## Na2(NO3)(OH) (space group P1)
r²SCAN+rVV10 results
mass density: 2.08 g/cm3
energy of cohesion: 3.76 eV per atom

## PbFCl-type CaBrF (space group P4/nmm)
r²SCAN+rVV10 results
magnetic moment: 0.00 μ_B/atom

## LiBi2Sb (space group P4/mmm)
r²SCAN+rVV10 results
minimum ħω_p over polarizations: 7.54 eV
solar absorption efficiency of a flat surface: 7 %
plasmonic figure of merit −ε′/ε″ at 1064 nm: 2.19
reflectance at 1064 nm: 92 %
visible light transmittance of a film 10 nm thick: 27 %
variation of reflectance R with polarisation at 1064 nm: 16 points

## PtZnSn (space group F-43m)
r2SCAN results
hyperbolic bandwidth: 0.00 eV
chroma: 39
CIELAB lightness: 88
a* (redness/greenness): -1
CIELAB b*: 39
minimum ħω_p over polarizations: 8.10 eV

## NaCuS (space group Pnma)
r²SCAN+rVV10 with independent particles and HSE06's gap, where absorption reaches 1 per μm results
remark: by direct transitions alone, 0.28 eV above the indirect gap
photon energy at which the absorption coefficient reaches 1 μm⁻¹: 2.80 eV

## NOClF4 (space group I4cm)
r²SCAN+D4 results
electric field gradient Vzz at the Cl site: -75.94 10²¹ V/m²
EFG asymmetry parameter η at Cl: 0.02
NQR frequency ν(³⁵Cl): 75.01 MHz
³⁵Cl NQCC: 150.01 MHz

## La2CdO2Se2 (space group P4_2/nmc)
r2SCAN results
E_form: -2.66 eV per atom

## orthorhombic strontium zirconium trioxide (space group Pnma)
r²SCAN+rVV10 results
cell volume per atom: 13.8 Å³/atom
expt.: volume 13.79 Å³/atom (diffraction)

## KPt2S3 (space group R-3m)
r²SCAN, of the electrons alone, at long wavelengths results
optical index n: 2.750
Δn: 1.154

## Ta2SiNS4 (space group P-3m1)
r²SCAN+rVV10 results
plasmonic figure of merit −ε′/ε″ at 633 nm: 0.00
reflectance at 633 nm: 28 %

## ScAlGe (space group Cmcm), element: Ge
PBEsol, harmonic results
Ge RMS thermal displacement per Cartesian direction at 298 K from PBEsol: 0.076 angstrom

## RaTe3 (space group P-42_1m)
HSE06 results
computed VBM–CBM gap: 1.60 eV

## Cs2Sn2S5 (space group C2/c)
r²SCAN+rVV10 results
mass density: 3.64 g/cm3
energy relative to the most stable decomposition products: 11 meV atom⁻¹
energy of cohesion: 3.59 eV per atom

## GaAl (space group I4/mmm)
r2SCAN results
cell volume per atom: 17.1 Å³/atom

## Ce3Te4 (space group I-43d)
a learned potential, at 300 K with vibrations, on a structure that the potential relaxed and DFT didn't results
V(300 K) from an ML potential including phonons: 30.90 Å³/atom

## ZrCoP (space group Pnma)
r2SCAN results
cell volume per atom: 13.8 Å³/atom

## VReO6 (space group P1)
r2SCAN results
εs: 74.5

## Nb6PdAu (space group Pm-3), wavelength: 633, thickness: 10
r²SCAN, from the optical spectrum results
ωp,intra: 3.48 eV

## KAs4O6Br (space group P6/mmm)
rev-vdW-DF2 results
E_form: -1.39 eV per atom

## Ag2ZnCl6 (space group P1)
r²SCAN+rVV10 results
computed VBM–CBM gap: 0.21 eV

## Na2SbAsSe4 (space group P1)
r²SCAN+rVV10 results
computed VBM–CBM gap: 1.15 eV

## PbSc2Zr2O6 (space group I4/mmm)
r2SCAN results
largest principal value of the plasma frequency tensor: 4.96 eV
rms electron velocity at the Fermi level: 10.69 10⁵ m/s
product of bulk resistivity and electron mean free path: 35.0 10⁻¹⁶ Ω m²
ρ0λ along the optimal transport axis: 23.3 10⁻¹⁶ Ω m²
net transport spin polarization along the majority-spin direction: 0.0 %

## VNiSb (space group P6_3/mmc)
r2SCAN results
E_form: -0.18 eV per atom

## Cu4SnS4 (space group I-42m)
r²SCAN+rVV10 results
cell volume per atom: 18.2 Å³/atom
expt.: Cu4SnS4 (P21/c): volume 18.66 Å³/atom (170 K, diffraction)

## Pt2CuB (space group Cmcm)
r2SCAN results
mass density: 15.48 g/cm3
energy relative to the most stable decomposition products: -12 meV atom⁻¹
DOS at EF: 0.25 per eV per atom

## Rb2Ca2SbAs (space group P4mm)
r²SCAN+rVV10 results
magnetic moment: 0.00 μ_B/atom

## Bi2GeTe4 (space group R-3m)
HSE06+D3 results
E_form: -0.20 eV per atom
expt.: formation enthalpy -149.8 kJ/mol (298 K, EMF)

## Ca5Zr3F22 (space group P2_12_12)
r2SCAN results
remark: without LO-TO splitting
ω_max(Γ): 589 cm-1

## RaSbO3 (space group Fm-3m)
HSE06 results
computed VBM–CBM gap: 1.44 eV

## TaSe2Br2 (space group C2/m)
HSE06 results
computed smallest direct gap: 1.52 eV

## KNaTe (space group P6_3mc)
r2SCAN results
cell volume per atom: 33.2 Å³/atom
expt.: KNaTe (Pnma): volume 33.78 Å³/atom (diffraction)

## Na2BeH4 (space group Fddd)
r²SCAN+D3 results
E_form: -0.30 eV per atom